Calculated properties

Calculations on In2AuAg3Ba3 (Cm, No. 8) with r2SCAN yield an Au–neighbour distance averaged over the 4 closest atoms of 3.032 Å and an Ag–neighbour distance averaged over the 4 closest atoms of 3.009 Å.

With PET-OMAD-S (machine-learned potential), we obtain for MoTiHf2N2(010) (Amm2, No. 38) (14.9 Å film) a surface energy of 2.26 J m⁻².

With PBEsol, we obtain for cubic double perovskite TaAlSr2O6 an a of 7.769 Å. Experimentally, it has a = 7.795 Å (polycrystal).

With r2SCAN, we obtain for ScSbTe(100) (I4/mmm, No. 139) (4.1 Å film) a nearest-neighbor distance averaged over all atoms of 2.854 Å, a z_max − z_min of the slab's atomic positions of 3.471 Å and a closest atom–atom distance of 2.835 Å.

With SevenNet-0+D3(BJ) (machine-learned potential), we obtain for Br_{S} (3-fold site) in Sb2STe2 (Cm, No. 8) (1 in 6) a substitution energy of -0.75 eV.

Calculations on a neutral O vacancy (site 6 of 6) in Mg2CuTeO6 (P1) (30-atom cell) with HSE06 yield a theoretical HOMO-LUMO gap of 2.161 eV, a net μ_spin per cell of 3 μ_B and a maximum local spin moment of 0.784 μ_B.

Calculations on neutral N_{C} in Hf4CN3 (C2/m, No. 12) (48-atom cell) with r2SCAN yield a density of states within about 0.4 eV of the Fermi energy of 0.259 states/eV per atom.

With PBEsol, we obtain for Al6MoNb(010) (C2/m, No. 12) (7.7 Å film) a surface energy of 1.99 J m⁻².

Calculations on neutral Ga_{As} in Ga4InAs2Sb3 (Cm, No. 8) (30-atom cell) with PBEsol yield a mean outward displacement of first-shell atoms from the defect site of -0.041 Å and a max. displacement of host atoms of 0.153 Å.

Calculations on Pb_{Bi} in BiPd2O4 (P-1, No. 2) (1 in 4) with HSE06 (remark: doubtful: a missing or small moment may come from starting with too little spin, or none) yield a substitution energy of 0.65 eV.

With HSE06, we obtain for Al8PAs3Sb4 (R3m, No. 160) a theoretical widest DOS gap near the Fermi level EF of 1.126 eV and a theoretical HOMO-LUMO gap of 1.126 eV.

With r2SCAN, we obtain for Nb4ZnSnC2 (P-6m2) an a of 3.194 Å and a cell parameter along the c axis of 13.77 Å.

With HSEsol, we obtain for a slab model of the (001) surface of NiWSi (about 10 Å thick (on the ordered crystal's own axes), with Co for the outermost W) a total magnetic moment per atom of 0.28 Bohr magnetons per atom.

With r2SCAN, we obtain for PtRuBaO6 (P312, No. 149) a mean atomic volume of 15.1 Å³ per atom.

Calculations on neutral Sn_{i} in SnCl2 (C2/m, No. 12) (27-atom cell, Cl-rich) with LDA (remark: doubtful: it includes the strain energy of another functional's geometry) yield a defect formation energy of 4.11 eV.

Calculations on CdHgOSe (Pca21) with r2SCAN yield a density of states within about 0.4 eV of the Fermi energy of 0.222 states/eV per atom.